Calculated properties

According to DFT-PBE, FeCo2CSn [P4/mmm] (+1.12% shear strain between [001] and [110]) has a calculated band gap Eg of 0.00 eV.
At the DFT-PBE level, ordered Zr1.5Ti0.5N [Imma] (ordered Ima2 structure) shows a calculated band gap Eg of 0.00 eV.
According to GLLB-SC, ordered W0.5Mo0.5STe [P3m1] (+1.5% biaxial strain parallel to (0001)) has a calculated band gap Eg of 0.69 eV.
According to DFT-HSE06, Ti2Sn3S5Se5 [P3m1] has a calculated band gap Eg of 0.74 eV.
At the rSCAN level, CuHfN2 [P3m1] ([0001] axis strained uniaxially by -3%) shows a calculated band gap Eg of 0.00 eV.
According to DFT-PBE, W5MoN6 [P3m1] ([0001]–[1-100] shear strain: +1.12%) has a calculated band gap Eg of 0.00 eV.
At the rSCAN level, ZnS [P3m1] (+2.4% biaxial strain in the (0001) plane) shows a calculated band gap Eg of 2.28 eV. Experiment gives unstrained ZnS (phase not stated) a band gap of 3.66 eV (300 K, direct).
According to DFT-PBEsol, LaScFe4 [F-43m] (+3% uniaxial strain along [001]) has a calculated band gap Eg of 0.00 eV.
At the DFT (LDA) level, ordered Ge0.5Si0.5O2 [Pc] ([010] axis strained uniaxially by +1.5%) shows a calculated band gap Eg of 4.04 eV.
According to DFT (LDA), K2PdCl4 [P4/mmm] has a calculated band gap Eg of 1.34 eV. Experiment gives it an optical gap of 1.83 eV (single crystal, 8 K, optical absorption).
According to HSE06@PBE, a sheet of W2Se3S has a calculated band gap Eg of 2.08 eV.
At the DFT-r2SCAN level, B3AlN2P2 [P3m1] shows a calculated band gap Eg of 0.95 eV.
At the DFT-PBEsol level, Li3Mg5 [P3m1] shows a calculated band gap Eg of 0.00 eV.
According to HSE06@PBE, InGaO3 [R3c] (-0.8% biaxial strain parallel to (11-20)) has a calculated band gap Eg of 3.36 eV. When unstrained InGaO3 (β-Ga2O3 type, C2/m) is measured, the band gap is 3.3 eV (approximate).
At the DFT-PBEsol level, BaRu2P2 [I4/mmm] shows a calculated band gap Eg of 0.00 eV.
At the PBE0@PBE level, Ge5HfN8 [Pm] shows a calculated band gap Eg of 3.55 eV.
At the BLYP level, a sheet of ordered ZrSSe0.5Te0.5 (biaxial strain ε∥ = +6%) shows a calculated band gap Eg of 0.71 eV.
According to DFT-PBE, ordered Cd0.5Hg0.5Cl2 [C2/m] has a calculated band gap Eg of 2.31 eV.
At the PBE+D3(BJ) level, CdCl2 [R-3m] ([11-20] axis strained uniaxially by -2%) shows a calculated band gap Eg of 3.47 eV. As measured, unstrained CdCl2 (R-3m) has a band gap of 6.4 eV (single crystal, near-normal-incidence reflectance).
According to DFT-PBE, LiZnB2 [P-6m2] (at 2 GPa) has a calculated band gap Eg of 0.00 eV.
According to DFT (LDA), B2 MgAu [Pm-3m] (at 10 GPa) has a calculated band gap Eg of 0.00 eV.
At the DFT-PBE level, SnC [R3m] (-1.5% biaxial strain parallel to (0001)) shows a calculated band gap Eg of 0.76 eV.
According to DFT-PBE, AuCo2Sn [P-6m2] (nonmagnetic calculation) has a calculated band gap Eg of 0.00 eV.
At the PBE+D3 level, In5Bi3 [I4/mcm] (external pressure of 4 GPa) shows a calculated band gap Eg of 0.00 eV. When In5Bi3 (tetragonal, I4/mcm) at ambient pressure is measured, the band gap is 0 eV (a metal, no gap).
According to MS2, SiC [P3m1] (at 1.5 GPa) has a calculated band gap Eg of 2.06 eV. Experimentally, SiC (21R) at ambient pressure has a band gap of 2.85 eV (4 K, indirect, exciton energy gap (exciton binding energy not added)).
At the rSCAN level, rock-salt CsF [Fm-3m] shows a calculated band gap Eg of 6.13 eV. When CsF (Fm-3m) is measured, the band gap is 10.0 eV.
According to DFT-PBE, Ni2MnSi [Fm-3m] has a calculated band gap Eg of 0.00 eV.
According to HSE06@PBE, Pb2ZrSnO6 [Pmm2] (+1% biaxial strain in the (001) plane, other dimensions held) has a calculated band gap Eg of 3.33 eV.
At the DFT (LDA) level, a sheet of Pt3SSe2Te3 shows a calculated band gap Eg of 0.00 eV.
According to DFT-PBE, TaW4 [C2/m] (+1.2% biaxial strain parallel to (001)) has a calculated band gap Eg of 0.00 eV.
At the GW (G0W0 from PBE) level, SrAl2ZrO6 [P4/mmm] shows a calculated band gap Eg of 3.14 eV.
According to mBJ, ZrSiN2O [Cc] has a calculated band gap Eg of 4.15 eV.